Computed values

PBEsol run on Sr4Ni3AuIn4 (Pm) finished: ΔH_f = -0.35 eV atom⁻¹
r2SCAN+D3(BJ) run on InYCl6 (#5) finished: onset of the high-absorption region (α ≥ 10/μm) = 4.606 eV, reflectance at 589 nm = 9.100 %, 589 nm refractive index = 1.864, k (589 nm) = 0.000, 193 nm refractive index = 2.256, k (193 nm) = 0.645
r2SCAN run on Mo3WNb3 (#42), -0.75% [010] uniaxial strain finished: DOS near E_F (about ±0.2 eV) = 0.582 states/eV per atom, energy difference ΔE with respect to the unstrained lattice = 0.601 meV atom⁻¹, applied uniaxial stress (σ > 0 for tension) = -1.627 GPa
PBEsol run on RbICl2 (#194) finished: cell volume per atom = 45.8 Å^3/atom
PBEsol run on Ge2PbS3 (P-3m1) finished: ΔH_f = -0.34 eV atom⁻¹
AM05 run on Na3PSe4 (Pmn21) finished: conduction-band effective mass = 0.41 m_0
PBEsol run on Ru4SiGe (#31) (remark: without LO-TO splitting) finished: highest Γ-point phonon frequency = 369 cm-1
rigid-ion Morse (force field) run on SiO2 (#182), -0.8% [0001] uniaxial strain (remark: doubtful) finished: cell volume per atom = 16.9 Å^3/atom [observed: unstrained SiO2 (P3121): volume 12.56 Å³/atom (diffraction)]
LDA run on CsZnBi (P4/nmm) (remark: without LO-TO splitting) finished: highest Γ-point phonon frequency = 158 cm-1
PBEsol run on Ni4PtFeMn4 (#83) finished: v_L (polycrystal) = 5.166 km/s, speed of sound (shear waves, polycrystal) = 2.534 km/s, Debye temperature (elastic) = 368.3 K
r2SCAN run on Al4AgNi2 (#160) finished: DOS near E_F (about ±0.2 eV) = 0.406 states/eV per atom
MACE-MPA-0 (machine-learned potential) run on Ni3FeS4 (#215) finished: G_VRH = 22.87 GPa, VRH-averaged elastic modulus E = 60.69 GPa, elastic constant C11 = 109.3 GPa, elastic constant C12 = 32.96 GPa, elastic constant C44 = 16.01 GPa, Poisson's ratio (Hill) = 0.327
PBEsol run on half-Heusler NiYSb, +0.8% (001) biaxial strain (remark: doubtful: the gap is so narrow that the bands may be inverted) finished: hole effective mass m_h* harmonically averaged over directions = 0.261 m_0
r2SCAN+SOC run on SnSc2MgN4 (#25) finished: cell volume per atom = 13.3 Å^3/atom
v2-sregTM run on Ca2N2Br (#15), -1% (010) biaxial strain finished: calculated VBM–CBM gap = 0.00 eV
vdW-DF-cx run on AlPtMn (#194) finished: cell volume per atom = 14.3 Å^3/atom